DFT results

BeGeN2 (I-42d, No. 122), +1.6% (100) biaxial strain, out-of-plane dimension fixed / LDA / computed lowest direct band-gap energy E_dir: 3.140 eV [measured: unstrained BeGeN2 (Pmc21): band gap = 4.9 eV (powder, diffuse reflectance)]
Ba2PtO4 (Cmmm, No. 65) / PBEsol / computed lowest direct band-gap energy E_dir: 0.456 eV
ordered ZnGe0.5Si0.5N2 (I-4, No. 82) / DD-RSH-CAM / computed lowest direct band-gap energy E_dir: 4.583 eV
CaAlGeH (P3m1, No. 156) / PBE0 / computed lowest direct band-gap energy E_dir: 2.486 eV
wurtzite BP (P63mc, No. 186), +0.8% [0001] uniaxial strain / vdW-DF3-opt2 / computed lowest direct band-gap energy E_dir: 2.827 eV [measured: BP (F-43m): smallest direct gap = 4.25 eV (film, photo- and electroreflectance)]
Ca6Se3S2 (C2/m) / r2SCAN / computed lowest direct band-gap energy E_dir: 0.557 eV
ordered Cd0.125Zn0.875S0.5Se0.5 (P3m1, No. 156) / LDA / computed lowest direct band-gap energy E_dir: 0.621 eV
cubic KTaO3, -2.4% [001] uniaxial strain / GW (G0W0@PBE) / computed lowest direct band-gap energy E_dir: 4.106 eV [measured: unstrained KTaO3 (Pm-3m): smallest direct gap = 4.35 eV (single crystal, spectroscopic ellipsometry)]